SevenNet-0 (machine-learned potential) run on LiGaSe2 [I-42d] finished: bulk modulus = 32 GPa
mBEEF run on FrNbS2Se2Tl2 [Fmm2] finished: reciprocal of the direction-averaged inverse hole effective mass = 0.751 m_0, enthalpy of mixing ΔH_mix from the I-42m end members FrTl2NbS4 and FrTl2NbSe4 = -8.892 meV per atom
DFT-PBEsol run on GaHfPdRu [I-4m2] finished: θ_D from elastic constants = 328.1 K
rVV10 run on Ge2SeTe [R3m], +3% uniaxial strain along [1-100] finished: strain energy = 3.527 meV per atom, uniaxial tensile stress (negative in compression) = 1.305 GPa
DFT-HSE06 run on CsLiHgS2 [I-4m2], on the lattice of CsLiHgSe2 finished: average nearest-neighbor distance = 2.868 Å, S-site bond length averaged over the 4 nearest neighbours = 2.611 Å
DFT-PBEsol run on CSi5 [P3m1] (remark: without LO-TO splitting) finished: highest optical phonon frequency at Γ = 720 cm⁻¹
DFT-PBEsol run on C2SiTa [R3m] finished: density of electronic states g(E) within roughly 0.2 eV on either side of the Fermi level = 0.388 states/eV per atom, average Fermi velocity = 3.666 10⁵ m/s, arithmetic mean of the Voigt and Reuss shear moduli = 92.26 GPa, Young's modulus E in the Hill approximation = 241.3 GPa, elastic modulus C11 = 399.5 GPa, elastic modulus C12 = 122.8 GPa
PET-OMAD-S (machine-learned potential) run on NiAl [Pmmn] finished: arithmetic mean of the Voigt and Reuss shear moduli = 64.83 GPa, Young's modulus E in the Hill approximation = 169.1 GPa, Hill-averaged Poisson ratio = 0.304, polycrystalline longitudinal sound velocity = 6.286 km s⁻¹, v_t (polycrystal) = 3.336 km s⁻¹, θ_D from elastic constants = 482.0 K; vs experiment: NiAl (B2, Pm-3m): shear modulus = 71.5 GPa (298 K); NiAl (Pm-3m): Young's modulus = 188 GPa, Poisson's ratio = 0.307
GW (G₀W₀@r²SCAN) run on Cd4Mg2Se5Te [P3m1], at 0.5 GPa finished: calculated VBM–CBM gap = 1.36 eV
PET-OMat-S (machine-learned potential) run on Al2B4PSb5 [P3m1] finished: ΔH_f = 0.23 eV per atom
PET-OMat-S (machine-learned potential) run on AuCa2Pt3 [R-3m] finished: elastic modulus C44 = 38.62 GPa, Hill-averaged Poisson ratio = 0.322, polycrystalline longitudinal sound velocity = 3.792 km s⁻¹, v_t (polycrystal) = 1.945 km s⁻¹, θ_D from elastic constants = 240.1 K
SCAN run on Cs2S3TeY2 [P3m1], -3% biaxial strain in the (0001) plane finished: calculated VBM–CBM gap = 0.87 eV
DFT-r2SCAN run on Ba3Ca [Cmmm] finished: calculated VBM–CBM gap = 0.00 eV
DFT-HSE06 run on Ga2In2P3Sb [Amm2] finished: lowest zone-centre optic mode frequency (negative when imaginary) = 39.44 cm⁻¹
HSE12 run on Ga3Ge2Sc3Zn [P-62m] finished: calculated VBM–CBM gap = 0.00 eV
DFT-PBEsol run on MgInAlO4 [R3m], +3% uniaxial strain along [0001] (remark: without LO-TO splitting) finished: highest optical phonon frequency at Γ = 662 cm⁻¹